First-principles data

- Al₂Ca₂Te₅ [P3̄m1]: rev-vdW-DF2 harmonic average of the effective mass of holes over crystal directions 0.430 m0, G_VRH 14.13 GPa, VRH Young's modulus 36.28 GPa, elastic modulus C11 55.01 GPa, elastic modulus C12 22.50 GPa
- C₆H₁₄N₂ [P2₁/c], +1.5% (001) biaxial strain: r2SCAN+D3(BJ) cell volume per atom 7.7 A^3/atom [measured: unstrained C6H14N2 (P21/c): volume 8.56 Å³/atom (170 K, diffraction)]
- chalcopyrite silver thioaluminate, under 1 GPa: DFT (PBEsol) cell volume per atom 20.4 A^3/atom [measured: AgAlS2 (I-42d) at ambient pressure: volume 20.80 Å³/atom (diffraction)]
- Ruddlesden-Popper dibarium stannate, uniaxially strained by -1% along [110]: r2SCAN meta-GGA median of the energy distribution of optical transitions 9.058 eV, strain energy per atom 0.990 meV/atom, longitudinal stress in uniaxial tension (+) or compression (−) -1.665 GPa
- Cd₄S₂SeTe [I4̄2m]: PET-MAD-S 1.6+D3(BJ) (machine-learned potential) B0 52 GPa
- AgNaS [Cmme]: DFT (PBEsol) min. optical phonon freq. at Γ (imag. as negative) 34.08 cm⁻¹
- Co₄NbTa [P6̄m2]: DFT (PBEsol) cell volume per atom 12.2 A^3/atom
- W₂TaZrC₄ [C2/m], under 1.5 GPa: M11-L DOS near EF (about ±0.2 eV) 0.227 states/eV per atom
- Pt7Si [Fm-3m]: GFN1-xTB (tight binding) min. optical phonon freq. at Γ (imag. as negative) -160.5 cm⁻¹
- HgCu₂SiSeTe₃ [Cm]: SevenNet-0 (machine-learned potential) enthalpy of formation -0.17 eV/atom
- IrRuNb₂O₈ [Imm2], (001) plane strained biaxially by +1.5%, remaining dimensions unchanged: MACE-MPA-0 (machine-learned potential) strain energy per atom 8.090 meV/atom, average in-plane stress (σxx + σyy)/2 (tensile > 0) 7.151 GPa
- PtNiW₂ [Pmmm]: DFT (PBEsol) enthalpy of formation -0.09 eV/atom
- GeSb2S2Te2 [Imm2]: r2SCAN meta-GGA enthalpy of formation -0.07 eV/atom
- Ba2LaIrO6 [C2/m]: BEEF-vdW (remark: doubtful: it includes the strain energy of another functional's geometry) enthalpy of formation -2.38 eV/atom
- SnFe₄Hf₃ [R3̄m]: HSE06 hybrid DFT cell volume per atom 15.0 A^3/atom
- coesite (silicon(IV) oxide), -1.6% (010) biaxial strain: HSE06 hybrid DFT calculated bandgap energy 7.82 eV [measured: SiO2 (P3221): optical gap 8.5 eV (the onset of absorption, not the exciton's peak, at 80 K, by optical absorption, on a single crystal)]
- Pd3V2S8 [P-3m1]: PET-OMat-S+D3(BJ) (machine-learned potential) (remark: without LO-TO splitting) maximum zone-center phonon frequency (no LO-TO splitting) 542 cm⁻¹
- Zr₄N₂O₅ [I4cm], (110) plane strained biaxially by +2%, remaining dimensions unchanged: DD-r2SCANH calculated bandgap energy 3.93 eV
- MoCrPt6 [P4/mmm]: DFT (PBEsol) cell volume per atom 14.8 A^3/atom
- barium hexafluoridorhodate(IV) [R3̄m]: DFT (PBEsol) calculated bandgap energy 0.00 eV
- Ru₂CaBaO₆ [Pmn2₁]: PBEsol+DMFT largest local d moment surviving at long times in the paramagnet 1.189 μB, maximum instantaneous local moment of a d shell 1.851 μB, effective mass enhancement 2.477
- Pd₂ZrMg [P6₃/mmc]: DFT-LDA enthalpy of formation -0.69 eV/atom
- FeCoC [P2/m], spins 90° spiral: r2SCAN meta-GGA DOS near EF (about ±0.4 eV) 0.760 states/eV per atom, largest local magnetic moment (spin contribution) 2.204 μB
- Ga₂AlZn₃Hf [P1]: PET-MAD-S 1.6 (machine-learned potential) polycrystalline transverse sound velocity 2.579 km/s, Debye temperature from elastic constants 326.9 K
- C₂H₆N₄Se₂ [P2₁/c]: BEEF-vdW calculated minimum direct band gap 1.470 eV
- C7H6N4Te3 [P-1]: DFT-LDA (remark: doubtful: it includes the strain energy of another functional's geometry) enthalpy of formation 0.12 eV/atom
- Ir₅WTi₃Ta₃ [Cmm2]: HSE06 hybrid DFT DOS near EF (about ±0.4 eV) 0.409 states/eV per atom
- Nb3Co3Ge2Si [P-62m]: r2SCAN meta-GGA DOS near EF (about ±0.2 eV) 0.636 states/eV per atom, spin polarization P close to the Fermi level 14.09 %, largest local magnetic moment (spin contribution) 0.735 μB
- C₈H₂Cl₄O₄ [C2/m], under 3 GPa: r2SCAN+D3(BJ) (remark: doubtful) effective mass of electrons 2.10 m0
- CdMgSe₂ [P3m1]: PBE0@PBE calculated bandgap energy 2.94 eV
- Cd₃MgSeTe₃ [Amm2]: LAK (remark: doubtful: it includes the strain energy of another functional's geometry) enthalpy of formation -0.74 eV/atom
- SrPt2B2 [Fddd]: vdW-DF3-opt2 DOS near EF (about ±0.2 eV) 0.438 states/eV per atom